When Cs3Ca2MgCl9 [P-3m1] is calculated with r2SCAN+rVV10, the volume is 28.9 Å³/atom.
When K5HF4 [C2/m] is calculated with r2SCAN meta-GGA, the volume is 19.4 Å³/atom.
When KAc(NH2)4 [C2/c] is calculated with r2SCAN meta-GGA, the volume is 12.8 Å³/atom.
Experiment gives ScFe2 (Fd-3m) a volume of 14.53 Å³/atom (diffraction). When ScFe2 [Fd-3m] is calculated with r2SCAN meta-GGA, the volume is 14.5 Å³/atom.